Simulation summary

Fe2Pd8Au (#12) | HSE06 | calculated bandgap energy 0.00 eV
CuFeSb (#160) | PBEsol | DOS within ~0.4 eV of EF 0.638 states/eV per atom | spin polarisation in the vicinity of the Fermi level -15.46 % | maximum local spin moment 2.577 μ_B [experiment: CuFeSb (P4/nmm): ordered moment = 1.5 μB (for Fe, neutron powder diffraction)]
MoGe11N16 (#10) | r2SCAN | a-axis lattice constant 5.836 Å | unit-cell edge length b 5.854 Å | unit-cell parameter c 8.283 Å
SrPd2Zn (#12), neutral V_Pd, 36-atom cell, μi = μi(pure element) | PET-OMat-S (machine-learned potential) | energy of formation 1.76 eV
HgBr2 (P-3m1), sheet, 4 layers | r2SCAN+rVV10 | electron affinity χ 5.18 eV
CaAg4Zn2 (#139) | PET-OMat-S (machine-learned potential) | volume 19.0 A^3/atom
Sr2CuFeO3S(100) (#129), film 3.8 angstroms in thickness | PBEsol (remark: doubtful: a reported test of magnetic order or of stability may not show what is said of it) | total magnetic moment per atom 0.60 Bohr magnetons per atom
LaRhNiGa2(100) (#129), film 4.3 angstroms in thickness | BEEF-vdW | electron work function 2.91 eV